Pd7Ni (space group Fm-3m, #225) by r²SCAN → formation energy from the elements 0.01 eV atom⁻¹
SnRhCa4 (space group C2/c, #15) by r²SCAN → formation energy from the elements -0.52 eV atom⁻¹
rhombohedral Bi2Se3 (space group R-3m) by HSE06, corrected for spin-orbit coupling → formation energy from the elements -0.28 eV atom⁻¹ [measured: formation enthalpy -140 kJ/mol (tetradymite type, 273 K)]
Fe5Cr4 (space group I4/mmm, #139) by r²SCAN → formation energy from the elements 0.18 eV atom⁻¹
Ca3CoFeO6 (space group R-3c) by r2SCAN+U → formation energy from the elements -2.51 eV atom⁻¹
NiRbP (space group P2_1/m, #11) by r2SCAN+rVV10 → formation energy from the elements -0.48 eV atom⁻¹
Sr4AsSe2 (space group Cmcm) by r2SCAN+rVV10 → formation energy from the elements -1.77 eV atom⁻¹
γ-titanium monoaluminide (space group P4/mmm, #123) by r2SCAN0 → formation energy from the elements -0.56 eV atom⁻¹ [measured: formation enthalpy -72.7 kJ/mol]
Li2MgPaS4 (space group I-4m2) by r²SCAN → formation energy from the elements -1.69 eV atom⁻¹
Ba5Sn2Sb (space group I4/mcm) by r²SCAN → formation energy from the elements -0.94 eV atom⁻¹
cadmium monoantimonide (space group Pbca, #61) by MS2 → formation energy from the elements -0.01 eV atom⁻¹ [measured: formation enthalpy -14.4 kJ/mol (298 K)]
Ni2TiSn (space group Fm-3m) by MS2 → formation energy from the elements -0.47 eV atom⁻¹ [measured: formation enthalpy -187 kJ/mol (298 K, direct reaction calorimetry)]